Calculated properties

CuAg$_3$Cd$_2$Ge$_2$S$_2$Te$_6$ (space group P1, triclinic), at p = 8 GPa; HSE; calculated minimum direct band gap: 1.359 eV
KLaHf$_2$O$_6$ (space group Amm2, orthorhombic), at p = 7.5 GPa; HSE06@PBE; calculated minimum direct band gap: 5.501 eV
KPbCoH6 (space group Cm); DFT-LDA (remark: doubtful); m$_e$*: 0.80 m₀
SrLa2Cu3Ag3 (space group P-62m); HSE; calculated band gap: 0.00 eV
PbGe$_3$Te$_4$ (space group R3m, rhombohedral); DFT-LDA; median energy of optical excitations: 1.981 eV
SrCaSCl$_2$ (space group P2/m, monoclinic); r²SCAN+rVV10; m$_e$*: 0.70 m₀
Ba2Pd3O5 (space group Cmmm), at 5 GPa; MACE-MPA-0 (machine-learned potential); volume: 15.8 Å3/atom
Br (space group I4/mmm, tetragonal); r²SCAN+D3(BJ); electronic DOS in a window of about ±0.2 eV centered on the Fermi energy: 0.420 states/eV per atom; mean Fermi velocity ⟨v$_F$⟩: 12.99 10⁵ m/s
CHN$_5$O$_3$ (space group Cc, monoclinic), uniaxial [001] strain of -0.8%; PET-MAD-S 1.6+D3(BJ) (machine-learned potential); volume: 11.0 Å3/atom [measured: unstrained CHN5O3 (Cc): volume 11.22 Å³/atom (173 K, diffraction)]
In$_3$GaP$_3$Bi (space group Cm, monoclinic); sX-LDA; calculated band gap: 0.00 eV
WMo$_2$Se$_4$Te$_2$ (space group P3m1, trigonal), uniaxial [11$\bar{2}$0] strain of +2.4%; SOGGA; orientationally averaged effective hole mass (harmonic average): 0.619 m₀
CuZnS2O8 (space group C2/m), +2.25% biaxial strain in the (001) plane; r²SCAN; net magnetic moment μ: 0.08 μB/atom
Au$_2$HfS$_2$Se (space group C2/m, monoclinic); r²SCANh; calculated minimum direct band gap: 1.081 eV
Mo$_4$Te$_7$Se (space group Cm, monoclinic), biaxial ε$_∥$ = -2.4%, (100) plane; r²SCAN+rVV10; calculated minimum direct band gap: 0.957 eV
TiMoAs$_2$ (space group Pmc2$_1$, orthorhombic), uniaxial [001] strain of -2%; PET-OMat-S (machine-learned potential); volume: 16.7 Å3/atom
Hf$_2$Nb$_2$WC$_5$ (space group R3m, rhombohedral), biaxial ε$_∥$ = +1.6%, (0001) plane; HSE12s; volume: 11.6 Å3/atom